First-principles data

A15 trivanadium silicide
functional: revPBE
elastic stiffness constant C33: 236 GPa
elastic stiffness constant C44: 65.4 GPa
elastic stiffness constant C66: 65.4 GPa
experiment: C44 = 76.6 GPa (4.2 K)

Au (gold)
functional: LAK
elastic stiffness constant C33: 108 GPa
elastic stiffness constant C44: 16.2 GPa
elastic stiffness constant C66: 16.2 GPa
experiment: C44 = 42 GPa (fcc)

Ni3Si (trinickel silicide) (Pm-3m)
functional: RPBE
elastic stiffness constant C33: 291 GPa
elastic stiffness constant C44: 124 GPa
elastic stiffness constant C66: 124 GPa

cubic perovskite potassium trifluoromagnesate
functional: DFT-PBEsol
elastic stiffness constant C33: 138 GPa
elastic stiffness constant C44: 45.2 GPa
elastic stiffness constant C66: 45.2 GPa
experiment: C44 = 50 GPa (298 K, ultrasonic pulse superposition)

rhombohedral Sb2Te3 (R-3m)
functional: rev-vdW-DF2
elastic stiffness constant C33: 41.4 GPa
elastic stiffness constant C44: 28.9 GPa
elastic stiffness constant C66: 28.4 GPa

CrLiGe2O6 (P21/c)
functional: AM05
elastic stiffness constant C33: 155 GPa
elastic stiffness constant C44: 56.9 GPa
elastic stiffness constant C66: 62.6 GPa

zinc aluminate spinel
functional: LAK
elastic stiffness constant C33: 305 GPa
elastic stiffness constant C44: 149 GPa
elastic stiffness constant C66: 149 GPa
experiment: C44 = 139 GPa (spinel, single crystal, 298 K, Brillouin scattering)

rock salt lithium bromide (Fm-3m)
functional: vdW-DF3-opt2
elastic stiffness constant C33: 52.6 GPa
elastic stiffness constant C44: 20.9 GPa
elastic stiffness constant C66: 20.9 GPa
experiment: C44 = 19.1 GPa (rock salt, single crystal)